DFT results

- TaNb2N3 in #44: r2SCAN average volume per atom 10.8 Å^3/atom
- PtS in P42/mmc, -4.5% biaxial strain in the (100) plane: PET-MAD-S 1.6 (machine-learned potential) average volume per atom 17.7 Å^3/atom [measured: unstrained PtS (P42/mmc): volume 18.36 Å³/atom (diffraction)]
- palladium diselenide in #205, at 8 GPa: SG4 average volume per atom 18.0 Å^3/atom [measured: PdSe2 (Pbca) at ambient pressure: volume 21.20 Å³/atom (diffraction)]
- MoW3 in #71, -2% biaxial strain parallel to (010): r2SCAN average volume per atom 15.5 Å^3/atom
- NiAs-type AuSn, -1.2% biaxial strain parallel to (0001): r2SCAN average volume per atom 22.6 Å^3/atom [measured: unstrained AuSn (P63/mmc): volume 22.35 Å³/atom (diffraction)]
- fluorite-type lanthanum dihydride: HISS average volume per atom 15.1 Å^3/atom [measured: volume 15.00 Å³/atom (diffraction)]
- Cd3HgS2Te2 in #156, -1% uniaxial deformation along [0001]: PBEsol average volume per atom 29.2 Å^3/atom
- dibismuth tetroxide in #15: PET-OMat-S (machine-learned potential) average volume per atom 14.9 Å^3/atom [measured: volume 13.98 Å³/atom (diffraction)]
- Hf3TiIr4 in #44, -0.5% biaxial strain parallel to (100): r2SCAN average volume per atom 16.6 Å^3/atom
- HfTa2Ge2Si4 in #21: MACE-MPA-0 (machine-learned potential) average volume per atom 15.5 Å^3/atom
- rutile CrO2 in P42/mnm: SOGGA (remark: not the ground state) average volume per atom 9.2 Å^3/atom [measured: volume 9.50 Å³/atom (diffraction)]
- CaAgGa3 in #119: PBEsol average volume per atom 19.4 Å^3/atom